First-principles data

| Compound | Symmetry | Case | measured | Theory | Remark | Result |
|---|---|---|---|---|---|---|
| Zn4SSe2Te | P3m1 | - | - | PET-MAD-S 1.6 (machine-learned potential) | - | lowest Γ-point phonon frequency excluding acoustic modes (imaginary reported as negative) 42.91 cm^-1 |
| RbBrF6 | R-3 | in the CsBrF6 lattice | - | GGA-PBEsol | doubtful | lowest Γ-point phonon frequency excluding acoustic modes (imaginary reported as negative) 40.49 cm^-1 |
| Ca2NH | P-3m1 | -2% uniaxial strain along [0001] | - | GGA-PBEsol | - | lattice parameter along the a axis 3.467 Å; lattice constant c 5.955 Å; mass density 2.550 g/cm3; mean distance to the closest neighbouring atom 2.434 Å; minimum distance from Ca to its nearest neighbors 2.367 Å; longest Ca–neighbour distance in the first coordination sphere 2.635 Å |
| InGa5NSb5 | Pmm2 | - | - | PET-OMat-S (machine-learned potential) | - | volume 27 Å³/atom |
| AlB2-type YB2 | P6/mmm | +2.4% isotropic strain within the (0001) plane | - | GGA-PBE | without LO-TO splitting | highest Γ-point phonon frequency 584 cm^-1 |
| NbSe2 | - | sheet, uniaxial Δa/a_0 = +3%, with a the shortest lattice vector | - | GGA-PBE | - | electronic density of states near the Fermi level (within about 0.2 eV) 0.687 states/eV per atom; strain energy E_s 5.510 meV/atom; uniaxial membrane stress (negative in compression) 1.827 N/m |
| ordered AlSb0.5As0.5 | P3m1 | - | - | GGA-PBE | - | c33 121.3 GPa; c44 26.43 GPa; ν_H 0.259; empirically estimated Vickers hardness 4.884 GPa; aggregate compressional wave velocity V_P 5.057 km/s; transverse acoustic velocity v_T in polycrystalline form 2.882 km/s |
| Sn2GeSiO8 | P2/m | +1.5% isotropic strain within the (001) plane | - | HSE06@PBE | - | calculated band gap E_g 2.7 eV |
| MgAgAs-type HoAuSn | - | +1% isotropic strain within the (001) plane | unstrained HoAuSn (F-43m): volume 24.22 Å³/atom (diffraction) | MACE-MPA-0 (machine-learned potential) | - | volume 25 Å³/atom |
| ordered Hf0.5Ti0.5S2 | I-4m2 | - | - | MACE-MPA-0 (machine-learned potential) | without LO-TO splitting | highest Γ-point phonon frequency 298 cm^-1 |
| VNbN2 | P321 | - | - | MACE-MPA-0 (machine-learned potential) | - | volume 11 Å³/atom |
| CuNiRh2F12 | P-1 | - | - | HSEsol | - | calculated band gap E_g 1.6 eV |
| Au2BiS3 | P21/c | - | - | mBJ | - | hole effective mass (harmonic mean over directions) 0.973 m0 |
| spinel ZnGa2O4 | - | - | - | HSE06@PBE | - | calculated band gap E_g 4.3 eV |
| ordered Ge0.75Si0.25 | Cm | +1.5% isotropic strain within the (001) plane | - | GGA-PBEsol | - | lattice parameter along the a axis 13.36 Å; unit-cell edge length b 4.040 Å; lattice constant c 11.15 Å; mass density 4.509 g/cm3; mean distance to the closest neighbouring atom 2.427 Å; minimum distance from Ge to its nearest neighbors 2.413 Å |
| ordered Si0.75Ge0.25O2 | P2 | - | - | MACE-MPA-0 (machine-learned potential) | - | ΔH_f -2.5 eV per atom |